DFT results

We ran DFT (r2SCAN) on PbCeN (P4/nmm) and found that its calculated band gap is 0.0 eV.
When ScGeAsTe4 (Pnma) is calculated with hybrid DFT (HSE06), the calculated band gap is 0.6 eV.
When Ca<sub>7</sub>Ti<sub>3</sub>Ta<sub>5</sub>N<sub>15</sub> (P2/m) is calculated with DFT (r2SCAN), the calculated band gap is 0.0 eV.
Measurements on In2Ge2O7 (C2/m) find a band gap of 4.43 eV. When In2Ge2O7 (Fd-3m) is calculated with hybrid DFT (HSE06), the calculated band gap is 3.1 eV.
We ran hybrid DFT (HSE06) on TaPtAl (Pnma) (no spin) and found that its calculated band gap is 0.0 eV.
We ran hybrid DFT (HSE06) on Sr<sub>2</sub>MgTeO<sub>6</sub> (R-3m) and found that its calculated band gap is 5.0 eV.
When β-YF<sub>3</sub> is calculated with DD-r2SCANH with spin-orbit coupling, the calculated band gap is 13.1 eV.
We ran hybrid DFT (HSE06) on TmZr<sub>2</sub>Pt<sub>2</sub>AgSn<sub>3</sub> (P3m1) (remark: 4f levels left out) and found that its calculated band gap is 0.7 eV.
When Tl<sub>2</sub>GaAlTe<sub>4</sub> (I-42m) is calculated with hybrid DFT (HSE06), the calculated band gap is 1.0 eV.
We ran r2SCAN+U on BaLaAlTiO<sub>6</sub> (F-43m) and found that its calculated band gap is 3.4 eV.
When PtSbSe (P2<sub>1</sub>3) is calculated with DFT (LDA), the calculated band gap is 0.0 eV.
When YMgIn<sub>3</sub>SnN<sub>6</sub> (P3) is calculated with DFT (r2SCAN), the calculated band gap is 0.8 eV.
We ran r2SCAN+rVV10 on PbBi<sub>3</sub> (Im-3m) and found that its calculated band gap is 0.0 eV.
In experiments on YCoC (P42/mmc), the band gap is 0 eV (a metal, no gap). We ran DFT (r2SCAN) on YCoC (Cmcm) (non-spin-polarized) and found that its calculated band gap is 0.0 eV.
Experiment gives Cs2TeI6 (Fm-3m) an optical gap of 1.59 eV (UV-vis reflectance). We ran hybrid DFT (HSE06) on vacancy-ordered double perovskite Cs<sub>2</sub>TeI<sub>6</sub> and found that its calculated band gap is 1.8 eV.
When monoclinic Y<sub>2</sub>MoO<sub>6</sub> is calculated with hybrid DFT (HSE06), the calculated band gap is 3.4 eV.
When Li3MgHf8Zr4N16 (Fmm2) is calculated with DFT (r2SCAN), the calculated band gap is 0.0 eV.
We ran DFT (r2SCAN) on CaMgSn<sub>2</sub>O<sub>6</sub> (R3) and found that its calculated band gap is 3.5 eV.
We ran GW (G0W0 from r2SCAN) on alpha-MgH<sub>2</sub> (P4<sub>2</sub>/mnm) and found that its calculated band gap is 6.4 eV.
We ran hybrid DFT (HSE06) on Si<sub>2</sub>B<sub>2</sub>O<sub>7</sub> (Pmn2<sub>1</sub>) and found that its calculated band gap is 8.2 eV.
When TlCuSe<sub>4</sub> (Pna2<sub>1</sub>) is calculated with r2SCAN+rVV10, the calculated band gap is 1.1 eV.
When Na<sub>4</sub>CdP<sub>2</sub> (C2) is calculated with G0W0 with spin-orbit coupling, the calculated band gap is 1.5 eV.
When Rb6Er8O12(O2)3 (P-1) is calculated with r2SCAN0 (remark: 4f levels left out), the calculated band gap is 4.3 eV.
When Mg<sub>2</sub>Ti<sub>3</sub>C<sub>2</sub>O<sub>3</sub> (R-3m) is calculated with DFT (r2SCAN), the calculated band gap is 0.0 eV.
When Hf<sub>2</sub>IrCuSn<sub>2</sub> (P-4m2) is calculated with hybrid DFT (HSE06), the calculated band gap is 0.3 eV.
We ran r2SCAN0 on Sr<sub>3</sub>Lu<sub>4</sub>O<sub>9</sub> (P2/m) and found that its calculated band gap is 5.4 eV.
When Na<sub>3</sub>AgAu<sub>2</sub>Se<sub>3</sub> (C2/m) is calculated with DD-r2SCANH with spin-orbit coupling, the calculated band gap is 3.3 eV.
We ran hybrid DFT (HSE06) on Ge<sub>7</sub>P<sub>16</sub>Se<sub>7</sub> (Pm) and found that its calculated band gap is 0.5 eV.
We ran DFT (r2SCAN) on Ti<sub>2</sub>AsS (P-6m2) and found that its calculated band gap is 0.0 eV.
Measurements on CuAlS2 (I-42d) find a band gap of 3.4 eV. When CuAlS<sub>2</sub> (P2<sub>1</sub>) is calculated with hybrid DFT (HSE06), the calculated band gap is 3.2 eV.
We ran DFT (r2SCAN) on WB<sub>3</sub> (P-3m1) and found that its calculated band gap is 0.0 eV.
We ran r2SCAN+rVV10 on TlGaO<sub>2</sub> (Ima2) and found that its calculated band gap is 2.6 eV.